Calculated properties

* RbBaI3 (space group Pnma): PET-OMAD-S+D3(BJ) (machine-learned potential) volume per atom 41.4 Å^3/atom
* fluorite IrO2: r2SCAN+D3(BJ) volume per atom 9.8 Å^3/atom; vs expt.: IrO2 (P42/mnm): volume = 10.68 Å³/atom (diffraction)